Calculated properties

Formula  Space group  System  Functional  Remark  Result  measured
trigonal Zn₆SSe₅  P3m1  -  PBE  -  volume 23.1 Å³/atom  -
tetragonal SnInPd₂  P4/mmm  -  PET-OMat-S (machine-learned potential)  -  energy of formation -0.44 eV/atom  -
rhombohedral Co₂PI  R-3m  -  MACE-MPA-0 (machine-learned potential)  -  volume 16.3 Å³/atom  -
B2 AuMg  Pm-3m  -  SCAN  -  volume 17.1 Å³/atom  volume = 17.31 Å³/atom (diffraction)
3C-SiC  F-43m  +4.5% biaxial strain in the (001) plane, other dimensions held  PBEsol  without LO-TO splitting  top optical phonon 710 cm-1  unstrained SiC (3C (zinc blende), F-43m): highest zone-centre phonon = 797.5 cm⁻¹ (292 K, FTIR reflectance)
monoclinic TaPO  C2/m  -  PBEsol  -  volume 19.0 Å³/atom  -
WSSe  Cm  -  HSE06@PBE  -  calculated smallest direct gap 1.902 eV  WSSe (alloy, P63/mmc): optical gap = 1.77 eV (1 layer, micro-photoluminescence peak)
rhombohedral Cs₂FCl  R-3m  -  SevenNet-0 (machine-learned potential)  -  energy of formation -2.30 eV/atom  -
tetragonal AlTiN₂  P4/mmm  -  r2SCAN  without LO-TO splitting  top optical phonon 616 cm-1  -
rhombohedral HfSSe  R3m  -  LDA  doubtful: the gap is so narrow that the bands may be inverted  mean electron mass 0.23 m_e  -
trigonal ordered In₀.₅Al₀.₅N  P3m1  -  PBE  -  mean electron mass 0.14 m_e  -
trigonal VMoS₃Se  P3m1  -  PBE+D3(BJ)  -  volume 17.6 Å³/atom  -
rhombohedral LaAlO3  R-3c  -  MACE-MPA-0+D3(BJ) (machine-learned potential)  -  volume 10.9 Å³/atom  volume = 11.05 Å³/atom (diffraction)
cubic Ga₂PdLi  Fm-3m  +1.6% biaxial strain in the (001) plane  PET-MAD-S 1.6 (machine-learned potential)  -  energy relative to the unstrained cell 0.056 meV/atom; mean in-plane stress, positive in tension 0.233 GPa  -
La4Sb3  I-43d  -0.8% uniaxial strain along [111]  PET-OMAD-S (machine-learned potential)  -  volume 31.5 Å³/atom  unstrained La4Sb3 (I-43d): volume = 31.89 Å³/atom (diffraction)
cubic HgAg  P2₁3  -  PBE  -  energy of formation 0.09 eV/atom  -
trigonal BiAuS₂  P3m1  -  PBE  -  density of states within about 0.2 eV of the Fermi level 0.260 states/eV per atom; mean Fermi velocity 4.942 10⁵ m/s  -
tetragonal ordered Hf₀.₅Zr₀.₅O₂  P-4m2  +2.4% shear strain between [001] and [110]  HSE06@PBE  -  calculated smallest direct gap 6.411 eV  -
tetragonal NbRuSr₂O₆  P4/mmm  +2% uniaxial strain along [110]  PBE  -  mean transverse strain -0.591 %  -
2H-GaAs  -  -  LDA  -  elastic constant C33 165.4 GPa; elastic constant C44 36.50 GPa  -
hexagonal TlMo₃Te₃  P6₃/m  -2.4% uniaxial strain along [0001]  PBEsol  -  energy relative to the unstrained cell 8.572 meV/atom; uniaxial stress, positive in tension -4.514 GPa  -
WC-type NbN  -  -1.2% biaxial strain in the (10-10) plane  LDA  -  density of states within about 0.2 eV of the Fermi level 0.126 states/eV per atom  -
cubic WTi  Pm-3m  +0.5% biaxial strain in the (001) plane  PW91  -  density of states within about 0.2 eV of the Fermi level 1.703 states/eV per atom; mean Fermi velocity 4.386 10⁵ m/s; energy relative to the unstrained cell 0.409 meV/atom; mean in-plane stress, positive in tension 0.798 GPa  -
tetragonal Ru₅W₄Ti  P4/mmm  -  WC  -  density of states within about 0.2 eV of the Fermi level 0.858 states/eV per atom  -
LaN  Fm-3m  on the lattice of HoN  PBEsol  -  density of states within about 0.2 eV of the Fermi level 0.374 states/eV per atom; mean Fermi velocity 6.150 10⁵ m/s; shear modulus (Hill average) 69.19 GPa; Young's modulus (Hill average) 192.2 GPa; elastic constant C11 514.1 GPa; elastic constant C12 175.8 GPa  -
orthorhombic MnCu₃  Pmmm  +1.5% biaxial strain in the (001) plane  PBEsol  -  longest distance from Mn to its first shell of neighbours 2.597 Å; strain normal to the (001) plane -1.004 %  -
cubic RbSe₄I  F-43m  -  PBE  -  density 3.014 g/cm³; mean distance to the nearest neighbour 3.057 Å; lattice constant a 10.52 Å; mean distance from the Se site to its first shell of neighbours 2.808 Å  -
trigonal Zn₃SSe₂  P3m1  +1% uniaxial strain along [1-100]  HSE06@PBE  -  calculated band gap 2.44 eV  -
Ga7AlP3As5  Pm  -  PET-OMAD-S (machine-learned potential)  -  bulk modulus 70 GPa  -
cubic Ni₃Sc  Pm-3m  -  LDA  -  density of states within about 0.2 eV of the Fermi level 1.234 states/eV per atom; mean Fermi velocity 1.954 10⁵ m/s; largest spin moment on one atom 0.001 μB  -
tetragonal Ga₂S₂Te  I4₁md  +2.4% biaxial strain in the (001) plane  r2SCAN+D3(BJ)  doubtful  hole mass (harmonic mean over directions) 1.905 m_e  -
ordered MoS₁.₅Se₀.₅  -  two-dimensional crystal  r2SCAN  -  calculated smallest direct gap 1.703 eV  -